crystal & space group & system & theory & V/N [Å^3/atom] & measured \\
\hline
Te & No. 152 & at 1 GPa & r²SCAN & 34.1 & Te (P3121) at ambient pressure: volume = 33.94 Å³/atom (diffraction) \\
Zn$_{2}$Cd$_{2}$SSe$_{2}$Te & No. 38 & - & Stillinger-Weber (force field) & 25.8 & - \\
Hf$_{3}$Zr$_{3}$As$_{3}$P$_{2}$N & No. 8 & - & PET-OMAD-S (machine-learned potential) & 17.6 & - \\
ZnIn2Se4 & I-4 & - & r2SCAN+D3(BJ) & 26.8 & volume = 26.60 Å³/atom (diffraction) \\
In2Al3As3Sb2 & Imm2 & - & SevenNet-0 (machine-learned potential) & 28.3 & - \\
Ta3NbMo2 & P4/mmm & - & LDA & 16.5 & - \\
CaPbTe2 & Cmmm & - & r2SCAN-L & 33.7 & - \\
Cu$_{2}$ZnSnO$_{4}$ & No. 12 & - & rigid-ion Morse (force field) & 12.2 & - \\
InO & I4/mmm & +2% biaxial strain in the (001) plane & LDA & 18.1 & - \\
Ba$_{4}$CaSe$_{5}$ & No. 166 & - & GGA-PBEsol & 33.0 & - \\
TlPbGaCl$_{6}$ & No. 143 & - & r²SCAN & 26.8 & - \\
YAlGe & No. 187 & - & r2SCAN+D3(BJ)-ATM & 20.4 & YAlGe (Cmcm): volume = 20.31 Å³/atom (diffraction) \\
NiSnF$_{6}$ & No. 148 & at 2.5 GPa & HSEsol & 12.1 & NiSnF6 (R-3) at ambient pressure: volume = 13.18 Å³/atom (diffraction) \\
BaSr$_{2}$Si$_{6}$ & No. 148 & - & GGA-PBEsol & 23.4 & - \\
CuPt-ordered GaAlAs$_{2}$ & No. 160 & - & r²SCAN & 22.8 & - \\
VS$_{2}$ & No. 160 & -2.4% uniaxial strain along [1-100] & r2SCAN+D3(BJ) & 17.1 & - \\